PBE predicts that Cu3Au-type Ag$_3$Au (remark: doubtful) has a mean Fermi velocity ⟨v$_F$⟩ of 10.48 10⁵ m/s.
GFN1-xTB (tight binding) gives MoSSe in P$\bar{6}$m2 (ε$_{biax}$ = -1% in the (0001) plane) (remark: doubtful: it relaxed to a cell whose proportions differ from the given one's by over 8%) a minimum optical phonon frequency ω$_{min}$ at the Γ point (imaginary modes negative) of 19.55 cm^-1.
PBE+U predicts that F$_7$Fe$_2$Na$_3$ in I4/mmm has a mean atomic volume of 14.1 Å³ per atom.
PBEsol predicts that WRuO4 in Cmmm (+2% biaxial strain in the (010) plane) has a mean atomic volume of 11.0 Å³ per atom.
optB88-vdW predicts that a freestanding sheet of PdTe$_2$ has an ionization energy of 5.27 eV.
rev-vdW-DF2 predicts that Pb$_4$Se$_4$SnTe in R3m (ε$_{biax}$ = -1.5% in the (0001) plane) has a lattice constant a of 4.325 Å, a length of lattice vector c of 54.62 Å, a density of 7.832 g/cm^3, an average nearest-neighbor distance of 3.065 Å, a smallest first-neighbour distance of lead of 3.066 Å and a maximum first-shell Pb–neighbour separation r$_{max}$ of 3.218 Å.
PBEsol gives MoN$_2$V in P4/mmm a lattice constant a of 2.969 Å, a length of lattice vector c of 4.196 Å, a density of 7.851 g/cm^3 and an average nearest-neighbor distance of 2.098 Å.
PBE gives MoW$_7$ in C2/m (uniaxial strain ε = +1.6% along [010]) a maximum first-shell W–neighbour separation r$_{max}$ of 2.780 Å and an average transverse strain of -0.455 %.
r2SCAN+D4 predicts that BeO in F-43m has a bulk modulus of 223 GPa. Measurements on BeO (P63mc) find a bulk modulus of 220.1 GPa (298 K, isothermal).
PBEsol gives GaO$_3$Sc in C2/m (+2.25% shear, axes [001] and [010]) (remark: doubtful) a direction-averaged hole mass m$_h$ (harmonic mean) of 1.329 m_0.
GFN1-xTB (tight binding) gives alpha-Sn in Fd$\bar{3}$m a bulk modulus of 59 GPa. Experiment gives it a bulk modulus of 43 GPa (diamond cubic (alpha)).
PBE predicts that In2ClBr in Amm2 has a direction-averaged hole mass m$_h$ (harmonic mean) of 0.396 m_0.
PW91+U gives CdFeO$_2$ in P4/mmm (at 1.5 gigapascals) a total magnetic moment per atom of 0.99 Bohr magnetons per atom.
GFN1-xTB (tight binding) predicts that HfSi4C5 in I-4m2 (remark: without LO-TO splitting) has an ω$_{max}$(Γ) of 736 cm^-1.
r2SCAN predicts that Ge$_2$O$_8$SiSn in C2/m has a mean atomic volume of 9.5 Å³ per atom.
PET-MAD-S 1.6+D3(BJ) (machine-learned potential) gives cubic double perovskite Ba$_2$NbO$_6$Y (ε$_{biax}$ = +1% in the (111) plane) an elastic strain energy of 2.268 meV/atom and an average in-plane normal stress (+ tensile, − compressive) of 2.423 GPa.